According to r2SCAN meta-GGA, LaPdAuSn2 (P4/nmm) has a formation enthalpy of -0.80 eV atom⁻¹.
At the HSE06 hybrid DFT level, PdNiAu6 (I4/mmm) shows a computed E_g of 0.00 eV.
According to BEEF-vdW, the (10-10) surface of FeCo4Pt (P6/mmm) (13.8 Å film) has a magnetization M of 1.66 μB per atom.
At the MS0 level, a selenium atom occupying a phosphorus lattice site in a sheet of LiAlP2S6 (1 in 8) (remark: doubtful: it includes the strain energy of another functional's geometry) shows an energy of substitution of 3.39 eV.
According to DFT (PBEsol), Y2CuAs2 (P6_3/mmc) has a lowest zone-centre optic mode frequency (negative when imaginary) of 72.05 cm-1.
At the HSE06 hybrid DFT level, a (001)-oriented film of Co2PtNi2 (about 8 Å thick ({110} on the underlying tetragonal axes), with Mn for the outermost Co) shows a magnetization M of 1.79 μB per atom.
According to r2SCAN meta-GGA, the (10-10) surface of Rb2CdSnCl6 (R-3) (8.7 Å film) has a specific surface energy of 0.14 J m⁻².
At the DFT-LDA level, a neutral iridium-on-zinc antisite in Sr2IrZn (R3m) (28-atom cell) shows a near-Fermi-level density of states (DOS, window half-width ≈ 0.4 eV) of 0.591 states/eV per atom.
At the WC level, a hafnium atom occupying a zirconium lattice site (14-fold site) in Zr6RuBi2 (P31m) (1 in 18) shows a near-Fermi-level density of states (DOS, window half-width ≈ 0.4 eV) of 0.933 states/eV per atom.
When Fe3Ge (Pm-3m) is measured, the ordered moment is 2.2 μB (for Fe, magnetization and Mossbauer spectroscopy). According to r2SCAN meta-GGA, Fe3Ge (Fm-3m) has a largest local magnetic moment (spin contribution) of 2.696 μB.
According to HSE06+D3, Ag2BiSbO2S2 (Imma) has a volume per atom of 17.0 Å^3/atom.
At the HSE06 hybrid DFT level, orthorhombic KNbO3 shows a computed E_g of 3.58 eV.
According to r²SCAN+SOC, a magnesium atom occupying a zinc lattice site in RhPt3Zn4 (P4/mmm) (1 in 16) has a near-Fermi-level density of states (DOS, window half-width ≈ 0.4 eV) of 0.231 states/eV per atom.
At the DFT (PBEsol) level, the (110) surface of MgCu2SiS2Se2 (Fmm2) (8.3 Å film) shows an ionization potential (IP) of 5.34 eV.
According to PBEsol+D3(BJ), a sheet of Bi2Se2Te (R3m) (2 layers) (remark: doubtful) has an ionization potential (IP) of 5.02 eV.
According to r2SCAN meta-GGA, a neutral Mn interstitial in YMnSi (Pnma) (24-atom cell) has a near-Fermi-level density of states (DOS, window half-width ≈ 0.4 eV) of 0.587 states/eV per atom, a spin polarization around the Fermi energy of -7.16 %, a total spin magnetic moment of the cell of 4.013 μB and a largest local magnetic moment (spin contribution) of 3.825 μB.
According to DFT (PBEsol), a 2D sheet of ordered GeSe0.5Te0.5 (under +0.75% of biaxial strain in its plane) has a unit-cell parameter a of 4.080 Å, a b-axis length of 4.215 Å and a thickness between the outermost atoms of 2.821 Å.
According to DFT (PBEsol), In3GaP2Sb2 (Amm2) has a bulk modulus K of 55 GPa.
At the HSE06 hybrid DFT level, a (110)-oriented film of La2AgCu (about 8 Å thick, with Mg for the outermost Ag) shows an E_vac − E_F of 3.17 eV.
According to r2SCAN meta-GGA, the (110) surface of Y5Au4Al (P4/mmm) (7.5 Å film) has a specific surface energy of 1.11 J m⁻².
According to HSE06 hybrid DFT, ordered Hf0.5Ti0.5Se2 (Pc) has a mixing enthalpy with respect to Pca21 HfSe2 and Pca21 TiSe2 of 12.62 meV per atom.
According to DFT (PBEsol), Rb2AuCl (R-3m) has a volume per atom of 37.7 Å^3/atom.
At the r2SCAN meta-GGA level, a lead atom occupying a copper lattice site in Cu2GeS3 (Imm2) (1 in 10) shows an energy of substitution of 1.24 eV.
At the HSE06 hybrid DFT level, a neutral Xe interstitial in Cs2GeSe4 (P-1) (28-atom cell) shows a computed widest DOS gap near the Fermi level E_F of 2.601 eV and a computed energy separation between the highest filled and lowest empty states of 2.601 eV.